First-principles data

| formula | symmetry | system | method | atomic volume [Å³ per atom] | measured |
|---|---|---|---|---|---|
| AlN3Y2 | C2/c | - | DFT-r2SCAN | 13.2 | - |
| BeHg4Se8Zn3 | P-4 | - | r2SCAN+rVV10 | 24.6 | - |
| N21NaSb6Sc24 | P-31m | - | DFT-r2SCAN | 14.5 | - |
| SrTiSiO5 | C2/c | - | DFT-r2SCAN | 12.2 | - |
| N8ScTaTi6 | Fm-3m | - | revTPSS | 9.8 | - |
| kesterite Ag2Se4SiZn | - | - | DFT-r2SCAN | 24.1 | - |
| BHgMo | Imma | - | PBE0 | 14.3 | - |
| CuV13Mo14O77 | R3 | - | r2SCAN+rVV10 | 13.6 | - |
| AgIn3Mn3PdRh4 | P21 | - | DFT-r2SCAN | 15.8 | - |
| AgKSe | P4/nmm | - | r2SCAN+rVV10 | 25.4 | volume 25.84 Å³/atom (diffraction) |
| Nb2PbTa9 | P4/nmm | no spin | DFT-r2SCAN | 19.1 | - |
| AsCu3O4 | Cm | no spin | HSE06+D3 | 11.6 | - |
| Li2Hf4Te9 | P321 | - | r2SCAN+rVV10 | 29.0 | - |
| GaNY3 | Pm-3m | - | r2SCAN+rVV10 | 21.1 | - |
| Bi2IrPd7Sb6 | P-3m1 | - | DFT-r2SCAN | 21.0 | - |
| In2W3O12 | Pbcn | - | DFT-HSE06 | 19.1 | volume 18.38 Å³/atom (diffraction) |
| Cr7CuO48Sr16W8 | P-1 | - | r2SCAN+U | 12.2 | - |
| OsInGa2 | P42/mnm | - | r2SCAN+rVV10 | 19.0 | - |
| h-BN-type zinc(II) oxide | - | - | DFT-HSE06 | 11.4 | ZnO (P63mc): volume 11.80 Å³/atom (diffraction) |
| aluminium | P4132 | - | DFT-r2SCAN | 16.4 | Al (Fm-3m): volume 16.41 Å³/atom (diffraction) |
| CsH2RbSSe | P4 | - | r2SCAN+rVV10 | 24.8 | - |
| GePt6Rh | Cmcm | - | DFT-r2SCAN | 15.5 | - |
| F30In4Li2NaRh5 | P-3 | - | DFT-r2SCAN | 12.7 | - |
| TeO3 | R-3c | - | r2SCAN+rVV10 | 11.3 | volume 11.35 Å³/atom (diffraction) |